Simulation summary

We ran PET-OMat-S (machine-learned potential) on Ni (Fm-3m) and found that its Voigt–Reuss–Hill shear modulus is 93.11 GPa, its E_VRH is 242.8 GPa, its C11 is 283.6 GPa, its C12 is 168.2 GPa, its C44 is 128.3 GPa and its VRH Poisson's ratio is 0.304. Measurements on it find a shear modulus of 77 GPa (annealed), a Young's modulus of 207 GPa, a C11 of 250.8 GPa (fcc, single crystal, 300 K, adiabatic), a C12 of 154.9 GPa (fcc, 298 K), a C44 of 125 GPa (single crystal, 300 K) and a Poisson's ratio of 0.312 (fcc). We ran DFT-r2SCAN on SnGe (P63mc) (remark: doubtful) and found that its electronic DOS in a window of about ±0.2 eV centered on the Fermi energy is 0.016 states/eV per atom. We ran DFT-r2SCAN on hexagonal ZnS (remark: without LO-TO splitting) and found that its ω_max(Γ) is 342 cm⁻¹. In the lab, ZnS (F-43m) shows a highest zone-centre phonon of 278 cm⁻¹ (at 16 K, by Raman scattering). When L1₁-ordered PtCu (pressure: 12 GPa) is calculated with DFT-PBEsol, the cell volume per atom is 12.8 A^3/atom. We ran DFT-r2SCAN on In6WO12 (R-3, #148) (uniaxial strain ∥ [1-100]: -0.5%) and found that its strain energy is 0.187 meV atom⁻¹ and its uniaxial normal stress (compression negative) is -0.791 GPa. When Ga2TeSe (Cm, #8) is calculated with PBE+D3(BJ), the cell volume per atom is 26.6 A^3/atom. When Mg2PdAg (P4/mmm, #123) (under biaxial strain of +2.4% in the (110) plane) is calculated with DFT-PBE, the electronic DOS in a window of about ±0.2 eV centered on the Fermi energy is 0.358 states/eV per atom, the mean Fermi velocity ⟨vF⟩ is 9.407 10⁵ m/s, the strain energy is 7.066 meV atom⁻¹ and the average in-plane stress (σxx + σyy)/2 (tensile > 0) is 2.645 GPa. We ran MACE-MPA-0 (machine-learned potential) on InGaAlN3 (Cm) and found that its cell volume per atom is 12.6 A^3/atom. We ran PBE+D3(BJ) on SnReS4 (P-6m2, #187) and found that its lowest q = 0 optical phonon frequency ν_opt (minus sign if imaginary) is 32.01 cm⁻¹. We ran DFT-PBEsol on Lu3Mn3Ga2Si (P-6) (-1% biaxial strain in the (0001) plane) and found that its lattice parameter a is 6.606 Å, its cell parameter along the c axis is 4.066 Å, its crystal density is 9.264 g cm⁻³, its average nearest-neighbor distance is 2.645 Å, its shortest Lu nearest-neighbour distance is 2.817 Å and its maximum distance from Lu to its first-shell neighbors is 3.437 Å. When CuZnAs (F-43m, #216) (under biaxial strain of -1% in the (001) plane) is calculated with PET-MAD-S 1.6 (machine-learned potential), the cell volume per atom is 16.4 A^3/atom. We ran revTPSS on Sn3As4 (P-43m, #215) and found that its calculated band gap is 0.57 eV. When ZrNbN2 (P-6m2, #187) (uniaxial strain ∥ [11-20]: +3%) is calculated with PW91, the electronic DOS in a window of about ±0.2 eV centered on the Fermi energy is 0.428 states/eV per atom and the mean Fermi velocity ⟨vF⟩ is 4.135 10⁵ m/s. We ran DFT-PBE on NbMoRuAu (F-43m, #216) (pressure: 2 GPa) and found that its lattice parameter a is 6.400 Å, its crystal density is 12.34 g cm⁻³, its average nearest-neighbor distance is 2.771 Å and its mean bond length between the Nb site and its 8 nearest neighbours is 2.771 Å. We ran DFT (LDA) on Ca6BiPbN2 (Fm-3m) and found that its lowest q = 0 optical phonon frequency ν_opt (minus sign if imaginary) is 71.84 cm⁻¹. When BaZnAsF (P4/nmm, #129) (uniaxial strain ∥ [100]: -0.8%) is calculated with DFT-PBEsol, the cell volume per atom is 20.6 A^3/atom. We ran MACE-MPA-0 (machine-learned potential) on Sc3GaO6 (R3) and found that its cell volume per atom is 11.5 A^3/atom. We ran DFT-PBE on Cd4HgS2Te3 (Cm, #8) (under biaxial strain of -1% in the (100) plane) and found that its maximum distance from Hg to its first-shell neighbors is 2.852 Å and its out-of-plane strain normal to (100) is 1.018 %. When LaIr2 (Fd-3m, #227) (uniaxial strain ∥ [110]: -1.2%) is calculated with DFT-PBE, the electronic DOS in a window of about ±0.2 eV centered on the Fermi energy is 0.555 states/eV per atom, the strain energy is 1.767 meV atom⁻¹ and the uniaxial normal stress (compression negative) is -2.274 GPa. When RbVAs2O8 (R-3, #148) is calculated with PBE+U, the formation energy per atom is -1.92 eV atom⁻¹. When Ga2SeS (P63mc, #186) (under biaxial strain of -0.5% in the (0001) plane) is calculated with r2SCAN+D4, the hole effective mass (harmonic mean over directions) is 0.420 m_e, the strain energy is 0.504 meV atom⁻¹ and the average in-plane stress (σxx + σyy)/2 (tensile > 0) is -0.726 GPa. We ran SevenNet-0 (machine-learned potential) on Ge2SeTe (Cm, #8) and found that its cell volume per atom is 26.8 A^3/atom. We ran DFT-r2SCAN on α-alane (AlH3) (pressure: 1.5 GPa) (remark: without LO-TO splitting) and found that its ω_max(Γ) is 2083 cm⁻¹. We ran DFT-PBE on WMoS3Se (Cm, #8) (+1.5% (100) biaxial strain, out-of-plane dimension fixed) and found that its hole effective mass (harmonic mean over directions) is 0.740 m_e. We ran DFT-r2SCAN on Ru3Cu2NiAl6 (Cmmm, #65) (uniaxial strain ∥ [010]: -3.6%) and found that its lattice parameter a is 4.302 Å, its unit-cell edge length b is 12.37 Å, its cell parameter along the c axis is 5.731 Å, its crystal density is 7.087 g cm⁻³, its average nearest-neighbor distance is 2.494 Å and its shortest Ru nearest-neighbour distance is 2.474 Å. We ran DFT-PBEsol on HfSiC2 (P63mc) (+1.6% biaxial strain in the (0001) plane) and found that its lattice parameter a is 3.395 Å, its cell parameter along the c axis is 10.56 Å, its crystal density is 7.261 g cm⁻³, its average nearest-neighbor distance is 1.951 Å, its shortest Hf nearest-neighbour distance is 2.083 Å and its maximum distance from Hf to its first-shell neighbors is 2.223 Å. We ran DFT-r2SCAN on GaBN2 (P3m1, #156) (under biaxial strain of +1.6% in the (0001) plane) and found that its cell volume per atom is 8.9 A^3/atom. When Ta4CoP (P4/mcc, #124) is calculated with DFT-PBE, the cell volume per atom is 15.7 A^3/atom. We ran DFT (LDA) on Pt5SbSi (P4/mmm, #123) and found that its cell volume per atom is 15.7 A^3/atom. We ran DFT-PBEsol on Ga2AlPAs2 (I-4m2, #119) (-3.6% (100) biaxial strain, out-of-plane dimension fixed) (remark: doubtful) and found that its mean clamped-ion dielectric constant is 10.71 and its long-wavelength refractive index n∞ averaged over polarisation directions is 3.273. When PtPdSi (F-43m, #216) is calculated with SevenNet-l3i5 (machine-learned potential), the speed of sound (longitudinal, polycrystalline) is 4.678 km s⁻¹, the polycrystalline transverse sound velocity is 1.774 km s⁻¹ and the ΘD (elastic) is 239.3 K. When a freestanding sheet of NbWS2Se2 (in-plane εxx = εyy = -1.5%) is calculated with SevenNet-0 (machine-learned potential), the strain energy is 5.328 meV atom⁻¹ and the mean in-plane stress (σxx + σyy)/2 (negative in compression) is -1.824 N/m.